First-principles data

According to PET-MAD-S 1.6 (machine-learned potential), Nb4O5 (P4_2/nmc) ((100) in-plane biaxial strain of -1.2%) has an energy relative to the unstrained cell of 4.378 meV/atom and a mean in-plane stress, positive in tension of -4.950 GPa. According to DD-r2SCANH, SrZnSi2O6 (R-3) has a theoretical smallest direct gap of 7.613 eV. According to rVV10, Ti2MoTe6 (C2/m) has a spin polarisation near the Fermi level of -5.79 % and a largest spin moment on one atom of 0.640 μB. According to CHGNet 0.3.0+D3(BJ) (machine-learned potential), C2N2Se (Pbca) (remark: doubtful: it relaxed to a cell whose proportions differ from the given one's by over 8%) has a volume of 17.7 Å³/atom. In the lab, it shows a volume of 20.38 Å³/atom (diffraction). At the PBEsol level, SrZn3Ga (I4mm) shows a volume of 19.6 Å³/atom. According to MACE-MPA-0 (machine-learned potential), FeRh6Pd (Pmm2) (remark: not the ground state) has an energy of formation of 0.02 eV/atom. At the LDA level, NbW2Pt2Al4 (C222) (under 4 GPa) (remark: doubtful: the average over energy may be far from the value at the Fermi level itself, and can even change the other way) shows a density of states within about 0.2 eV of the Fermi level of 0.704 states/eV per atom. According to PBEsol, monoclinic niobium ditelluride (C2/m) ((010) in-plane biaxial strain of +3%) has a volume of 26.2 Å³/atom. Experiment gives unstrained NbTe2 (C2/m) a volume of 26.20 Å³/atom (diffraction). According to rev-vdW-DF2, Se (P21) (remark: doubtful) has a hole mass (harmonic mean over directions) of 0.458 m_e. Experiment gives Se (trigonal, P3121) a hole mass of 1.4 m_e (density-of-states). At the r²SCAN level, Sr2FeZnO6 (Fm-3m) (under 9 GPa) shows a volume of 11.0 Å³/atom. According to PBEsol, CaMg2MnSe4 (Fmmm) (remark: doubtful: it relaxed to a cell whose proportions differ from the given one's by over 8%) has a net moment of 0.00 μB/atom. According to rVV10, CH8N4O4Te (P-1) (-1% biaxial strain in the (100) plane) (remark: doubtful: the cell isn't fully relaxed) has a theoretical smallest direct gap of 2.476 eV.